DFT results

r2SCAN+U predicts that the (010) surface of CuNi3O4 (Cmmm) (ending in O over 2 Ni, from the bulk band edges) has an electron affinity of 3.96 eV. r2SCAN with HSE06 band edges predicts that fluorine at the oxygen position (F_O) in cubic lutetium aluminum garnet (Ia-3d) (growth conditions giving the lowest defect formation energy) (remark: further charges may be stable) has a ΔEf(q = +1) with the Fermi energy at the VBM of -3.88 eV and a ΔEf(q = -1) with the Fermi energy at the VBM of 8.99 eV. r2SCAN predicts that silver subfluoride (Ag2F) (P-3m1) has a mean atomic volume of 14.8 Å3/atom. As measured, Ag2F (P-3m1) has a volume of 14.56 Å³/atom (diffraction). r2SCAN+rVV10 predicts that the (10-1) surface plane of monoclinic Sb3AsSe6 (P2_1/m) (top layer Se, then As, Se and Sb, from the bulk band edges) has an electron affinity of 4.75 eV. r2SCAN predicts that the (10-11) surface plane of hexagonal MgNi6Si6 (P6/mmm) (top layer half a layer of Mg, then Si) has a Δz of surface Mg (positive away from the slab center) of -0.01 Å. r2SCAN+rVV10 with HSE06 band edges gives Cu vacancy in La3CuGeSe7 (P63) (in the growth that favours it most) (remark: further charges may be stable) a ΔEf(q = +1) with the Fermi energy at the VBM of 1.03 eV, a ΔEf(q = 0) with the Fermi energy at the VBM of 0.84 eV and a ΔEf(q = -1) with the Fermi energy at the VBM of 1.05 eV. HSE06 gives magnesium at the gallium position neighboring fluorine at the nitrogen position (Mg_Ga–F_N) in gallium(III) nitride an E_bind for EF at the VBM (energy cost of separating the pair) of 1.36 eV, an E_bind for EF at midgap (energy cost of separating the pair) of 1.49 eV, an E_bind for EF at the CBM (energy cost of separating the pair) of 0.75 eV and an E_bind for neutral pair from neutral constituents (energy cost of separating the pair) of 3.53 eV. r2SCAN with HSE06 band edges predicts that a missing sulfur atom (v_S) in tetragonal AgCuHgGeS4 (I-4) (remark: further charges may be stable) has an E(-/0) - E_VBM of 1.02 eV and an E_CBM - E(-/0) of 0.02 eV.